compound, space group, system, theory, remark, result, experiment
ordered AlAs0.5P0.5, Pmmn, "(2,2) superlattice", DFT (PBE), -, density 3.805 g/cm³; mean distance to the nearest neighbour 2.537 Å; lattice constant a 3.636 Å; lattice constant b 5.160 Å; lattice constant c 7.437 Å; mean distance from P to its 6 nearest neighbours 2.539 Å, -
ordered Al0.5Ga0.5PO4, C2, "(2,2) superlattice", DFT (LDA), -, volume 13.7 Å³/atom, -
Zn2PBr, -, sheet, DFT (r2SCAN), -, calculated band gap 0.76 eV, -
HfZrVN3, P3m1, -, DFT (PBE), doubtful, formation energy -1.41 eV/atom, -
hcp Cd, P63/mmc, -, DFT (PBE), -, lattice constant a 3.035 Å; lattice constant c 5.692 Å; density 8.220 g/cm³; mean distance to the nearest neighbour 3.035 Å; mean distance from Cd to its 12 nearest neighbours 3.189 Å, "a = 2.979, c = 5.618 Å (HCP), density = 8.65 g/cm³ (hexagonal, 298 K)"
ordered CoNiSi1.5Ge0.5, Pm, -, DFT (PBE), -, formation energy -0.45 eV/atom, -
Li4Ag2BiSb, P-4m2, 2 + 2 superlattice, PET-OMAD-S (machine-learned potential), -, volume 18.3 Å³/atom, -
chalcopyrite AgAlS2, -, -, DFT (PBEsol), -, volume 20.7 Å³/atom, volume = 20.80 Å³/atom (diffraction)
InGaAl4P2As4, Pmm2, 2 + 2 superlattice, PBE+D3, -, calculated band gap 1.36 eV, -
ScGaAlBP4, P1, "(2,2) superlattice", RPBE, -, mean electron effective mass 0.44 m_e, -
Bi2Se3, -, two-dimensional (2D) nanosheet, PBE+D3(BJ), -, calculated smallest direct gap 1.282 eV, -
Li2Al3Ag3, Pmmm, "(1,1) superlattice", PET-MAD-S 1.6 (machine-learned potential), -, shear modulus (Hill average) 28.42 GPa; Young's modulus (Hill average) 75.25 GPa; Poisson's ratio (Hill average) 0.324; longitudinal speed of sound in a polycrystal 4.447 km/s; transverse speed of sound in a polycrystal 2.271 km/s; elastic Debye temperature 302.1 K, -
CaZrIr4, F-43m, "(1,1) superlattice", DFT (PBEsol), -, formation energy -0.55 eV/atom, -
GaTe, -, "sheet, two layers, turned 180°, Te over Ga", PBE+D3(BJ), -, lattice constant a 4.073 Å; mean distance to the nearest neighbour 2.561 Å; height between the outermost atoms 13.38 Å; spacing of the two layers' centres 8.368 Å, -
PdPt, P4/nmm, "(2,2) superlattice", DFT (PBEsol), -, calculated band gap 0.00 eV, -
Ti2CoRuPt2Cu2, Pmmm, "(2,2) superlattice", DFT (PBEsol), -, density 12.25 g/cm³; mean distance to the nearest neighbour 2.579 Å; lattice constant a 3.538 Å; lattice constant b 3.751 Å; lattice constant c 15.79 Å; mean distance from Co to its 12 nearest neighbours 2.622 Å, -
BaFCl, P4/nmm, -, PBE+SOC, -, mean electron effective mass 0.62 m_e, -
Yb2RbTlS2Se2, R3m, 1 + 1 superlattice, MACE-MPA-0 (machine-learned potential), -, formation energy -1.22 eV/atom, -
MoSeTe, -, "two-dimensional (2D) nanosheet, parallel-stacked bilayer, Se on top of Te", hybrid DFT (HSE06), doubtful, electron affinity 3.30 eV, -
IrCo2Pt, C2/m, -, DFT (PBE), doubtful: it includes the strain energy of another functional's geometry, formation energy 0.04 eV/atom, -
Zn2GeS4, I-42m, -, DFT (LDA), -, lattice constant a 5.292 Å; lattice constant c 9.891 Å; density 3.976 g/cm³; mean distance to the nearest neighbour 2.240 Å; mean distance from S to its 3 nearest neighbours 2.269 Å, -
NaAgAu2O2, Cmme, "(1,1) superlattice", AM05, -, mean electron effective mass 0.92 m_e, -
TiTaWVC2, Pm, "(2,2) superlattice", DFT (PBEsol), "doubtful: the average over energy may be far from the value at the Fermi level itself, and can even change the other way", density of states within about 0.4 eV of the Fermi level 0.478 states/eV per atom, -
CdCl2, -, "sheet, two layers, turned 180°, Cl over Cd", r²SCAN+D3(BJ), -, ionization energy 8.34 eV, -
ordered TlGaS0.5Se1.5, P3m1, -, PBE+D3(BJ), -, volume 26.6 Å³/atom, -
ScNbO4, Cmmm, -, DFT (PBE), -, hole mass (harmonic mean over directions) 2.194 m_e, -
GaSb, -, "sheet, two layers, turned 180°, Sb over Ga", DFT (LDA), -, work function 4.48 eV, -
BaPbTi2O6, Pmm2, "(1,1) superlattice", DFT (PBE), -, calculated band gap 1.73 eV, -
Sb2SeTe2, -, "sheet, two layers, turned 180°, Te over Sb", r²SCAN+D3(BJ), -, calculated smallest direct gap 0.538 eV, -
TiNiSi, F-43m, -, PET-OMat-S (machine-learned potential), -, volume 14.5 Å³/atom, TiNiSi (Pnma): volume = 13.19 Å³/atom (diffraction)
MoGeSi, I4mm, -, DFT (PBEsol), -, volume 14.1 Å³/atom, -
rutile SnO2, -, -, rigid-ion Morse (force field), -, elastic constant C44 125.5 GPa; Poisson's ratio (Hill average) 0.269; longitudinal speed of sound in a polycrystal 7.277 km/s; transverse speed of sound in a polycrystal 4.091 km/s; elastic Debye temperature 592.5 K, "C44 = 103 GPa (single crystal, ultrasonic pulse superposition), Poisson's ratio = 0.29 (single crystal, Voigt-Reuss-Hill average of ultrasonic elastic constants), longitudinal speed of sound = 7.14 km/s (rutile, polycrystal), transverse speed of sound = 3.818 km/s (rutile, 298 K, Hill average from single-crystal constants, ultrasonic pulse), Debye temperature = 570 K"